hcp scandium (space group #194) was studied in r2SCAN, where its net spin moment equals 0.68 Bohr magnetons per atom.
LaPdBi (space group F-43m) was studied in r2SCAN+D4, where its B0 equals 78 GPa.
Measurements on PbFeO(BO3) (Pnma) find a volume of 12.39 Å³/atom (293 K, diffraction). Within AM05, PbFeO(BO₃) (space group #62) is found to have a volume of 12.5 Å³/atom.
In experiments on TlCl (Pm-3m), a = 3.84 Å. B2 thallium(I) chloride was studied in HSE06+D3 (remark: D3 may have made this false), where its a equals 3.794 Å.
As measured, VCl3 (R-3) has a volume of 22.62 Å³/atom (diffraction). VCl3 (space group R-3) was studied in optB88-vdW, where its volume equals 22.2 Å³/atom.
tetragonal sodium thioantimonate was studied in RPBE (remark: the highest polar mode's), where its frequency of the q = 0 transverse optical mode equals 369 cm^-1.
As measured, KBr (Fm-3m) has a shear modulus of 7.85 GPa, a Young's modulus of 26.9 GPa (cubic, single crystal), a Poisson's ratio of 0.3 (rocksalt), a C11 of 34.6 GPa (rock-salt, single crystal, 293 K) and a C12 of 5.7 GPa (295 K). Within PBE, rock-salt KBr (space group Fm-3m) is found to have an effective isotropic shear modulus μ of 7.52 GPa, an aggregate Young's modulus of 19.0 GPa, an isotropic Poisson ratio ν of 0.265, an elastic tensor component C11 of 30.4 GPa, an elastic tensor component C12 of 5.1 GPa and an elastic tensor component C13 of 5.1 GPa.
Within r2SCAN0, ilmenite-type cobalt(II) titanate (remark: in its own antiferromagnetic order) is found to have a net spin moment of 0.00 Bohr magnetons per atom.
In experiments on BaV2O5(SeO3) (Pnma), the band gap is 2.13 eV (powder, UV-vis diffuse reflectance). BaV2O5(SeO3) (space group Pnma) was studied in optB88-vdW, where its calculated minimum direct energy gap equals 1.88 eV.
In the lab, SrCO3 (Pnma) shows a volume of 12.76 Å³/atom (diffraction). Within vdW-DF-cx, strontianite (strontium carbonate) is found to have a volume of 12.8 Å³/atom.
Within LC-ωPBE, orthorhombic silver chromate (r²SCAN-relaxed geometry) is found to have a calculated minimum direct energy gap of 7.68 eV.
Experiment gives Tl4Nb2S11 (P-1) a volume of 25.44 Å³/atom (diffraction). Within vdW-DF2, Tl₄Nb₂S₁₁ (space group #2) is found to have a volume of 29.4 Å³/atom.